{"formula": "LaCuZn2", "sg": "R3m", "xc": "DFT (PBEsol)", "remark": "without LO-TO splitting", "maximum zone-center phonon frequency (no LO-TO splitting) [cm^-1]": 214}
{"formula": "V2B3", "sg": "Cmcm", "xc": "PET-OMat-S (machine-learned potential)", "lowest q = 0 optical phonon frequency ν_opt (minus sign if imaginary) [cm^-1]": 187.3}
{"formula": "Pt8Ni2ZnHg", "sg": "I4/mmm", "xc": "HSE06 hybrid DFT", "cell volume per atom [Å³ per atom]": 14.9}
{"formula": "In3BAsSb3", "sg": "R3m", "xc": "SG4", "cell volume per atom [Å³ per atom]": 28.5}
{"formula": "RbK2ReO4", "sg": "I-4", "case": "biaxially strained by -0.8% in the (001) plane", "xc": "DFT (PBEsol)", "calculated direct band gap [eV]": 2.068}
{"formula": "PbMg4SeTe4", "sg": "I4/mmm", "case": "at 2 GPa", "xc": "SCAN+rVV10", "cell volume per atom [Å³ per atom]": 25.6}
{"formula": "BaPd2Ga", "sg": "R-3m", "xc": "SevenNet-l3i5 (machine-learned potential)", "compression modulus [GPa]": 58}
{"formula": "Al5Bi3Se3", "sg": "Pmm2", "xc": "DFT-LDA", "formation energy per atom [eV atom⁻¹]": -0.32}
{"formula": "InAsO4", "sg": "I4_1/amd", "xc": "MS2", "electron effective mass m* [m_e]": 0.23}
{"formula": "Ta3Pd", "sg": "Pm-3n", "xc": "optB88-vdW", "density of states within about 0.2 eV of the Fermi energy [states/eV per atom]": 1.093}
{"formula": "Pd10MgZn", "sg": "C2/m", "xc": "DFT (PBEsol)", "remark": "without LO-TO splitting", "maximum zone-center phonon frequency (no LO-TO splitting) [cm^-1]": 273}
{"formula": "In5Al2Sb3As4", "sg": "R3m", "xc": "PET-OMAD-S (machine-learned potential)", "remark": "without LO-TO splitting", "maximum zone-center phonon frequency (no LO-TO splitting) [cm^-1]": 345}
{"formula": "ScCo3B2", "sg": "P6/mmm", "case": "+1% strain applied along the [11-20] axis", "xc": "HSE06 hybrid DFT", "cell volume per atom [Å³ per atom]": 10.0, "experiment": "unstrained ScCo3B2 (P6/mmm): volume 10.23 Å³/atom (diffraction)"}
{"formula": "Sc3CuAl3Si2", "sg": "P-62m", "xc": "HSE06 hybrid DFT", "calculated band gap [eV]": 0.00}
{"formula": "Hf3TaO", "sg": "Pm-3m", "case": "+4.5% strain applied along the [110] axis", "xc": "AM05", "density of states within about 0.2 eV of the Fermi energy [states/eV per atom]": 0.599, "strain energy per atom [meV per atom]": 21.41, "stress along the uniaxial loading direction (positive for tension) [GPa]": 8.739}
{"formula": "Ti2Si3C5", "sg": "P3m1", "xc": "r2SCAN meta-GGA", "direction-averaged hole mass mh (harmonic mean) [m_e]": 0.537}